Crystal, Symmetry, System, lab value, Method, Remark, Calculated band gap [eV]
1T-HfSe2, P-3m1, -, band gap 1.1 eV, rVV10, -, 0.22
CGeO2Pt2(010), Pc, 10.8 Å thick film, -, HSE06@PBE, -, 0.94
PtS2, P-3m1, "2D sheet, 1L", "PtS2 (1T layered, P-3m1): band gap 1.03 eV (few layers, film, 3.8 nm, 77 K, STS)", PBE+D3(BJ), -, 1.82
C2NbTi, P2/m, -, -, LDA (VWN), -, 0.00
KHg2, -, "(110) film, about 11 Å thick, with In for the outermost Hg", -, LDA, -, 0.00
zincblende InP(110), F-43m, 16.7 Å thick film, bulk InP (F-43m): band gap 1.35 eV (300 K), HSE06@PBE, -, 1.65
CoIrSi2, P21, -, -, HSEsol, doubtful: the gap is so narrow that the bands may be crossed or inverted, 0.11
WMoSeTeS2, P3m1, -, -, HSE06@PBE, -, 1.04
INa(110), Fm-3m, 9.0 Å thick film, bulk INa (Fm-3m): band gap 5.9 eV, GGA-PBE, -, 3.30
Rb2CdI3Cl, Immm, -, -, GGA-PBE, -, 1.78
scheelite-type PbWO4, I41/a, "(001) surface, 12.3 Å film", "bulk PbWO4 (scheelite, I41/a): band gap 3.9 eV", r²SCAN+SOC, -, 3.43
α-quartz SiO2, P3121, "(0001) surface, 10.9 Å film", "bulk SiO2 (quartz, P3121): band gap 9.0 eV (approximate)", HSE06@PBE, -, 5.66
γ-CuTi(110), P4/nmm, 6.6 Å thick film, -, LDA, -, 0.00
O5Ta2(010), Pmmn, 13.1 Å thick film, bulk O5Ta2 (phase not stated): band gap 4.2 eV (300 K), HSE06@PBE, -, 2.89
Mg2O4SnZn(110), I4mm, 4.3 Å thick film, -, GGA-PBEsol, -, 2.05
In4AlGaAs6, Cm, "(010) surface, 18.9 Å film", -, HSEsol, -, 1.13
TiZr, -, "(100) film, about 8 Å thick ({11-20} on the underlying hexagonal axes), with V for the outermost Ti", -, GGA-PBEsol, -, 0.00
Bi4SSe5, Pm, "sheet, 2 layers", -, HSE06@PBE, -, 0.92
Al3Cu2Ir(010), Cmmm, 6.3 Å thick film, -, r²SCAN, -, 0.00
Sb2Se2SnTe2, R3m, "2D sheet, 2L", -, HSE, "doubtful: the step to a band edge, which was taken from another method's bands, may not hold here", 0.22
4H-Ag(0001), -, 16.3 Å thick film, "bulk Ag (phase not stated): band gap 0 eV (a metal, no gap)", PW91, -, 0.00
N4Nb3Ta(11-20), P-6m2, 4.4 Å thick film, -, r²SCAN, -, 0.00
TlGaSeTe, Fmmm, -, -, GW (G₀W₀@PBEsol), -, 0.83
La, -, "(0001) film, about 9 Å thick, with Y for the outermost La", -, r²SCAN, -, 0.00
rock-salt TaC, Fm-3m, -, -, WC, -, 0.00
wolframite NiO4W(001), -, 4.9 Å thick film, "bulk NiO4W (wolframite, P2/c): band gap 2.97 eV", GGA-PBEsol, -, 0.33
Se, P3121, -, "band gap 1.79 eV (hexagonal (grey, metallic), 300 K)", LDA, -, 0.19
Mn2P(10-10), P-62m, 20.8 Å thick film, "bulk Mn2P (P-62m): band gap 0 eV (a metal, no gap)", GGA-PBEsol, -, 0.00
Mg2CdZnO4, R3m, "(11-20) surface, 7.8 Å film", -, GGA-PBE, -, 1.33
AcH2(111), Fm-3m, 6.7 Å thick film, -, LDA, -, 0.00
BaAg2S2, P-3m1, -, -, GGA-PBEsol, -, 0.73
B6C3S2Se, -, 2D sheet, -, r²SCAN+rVV10, -, 1.52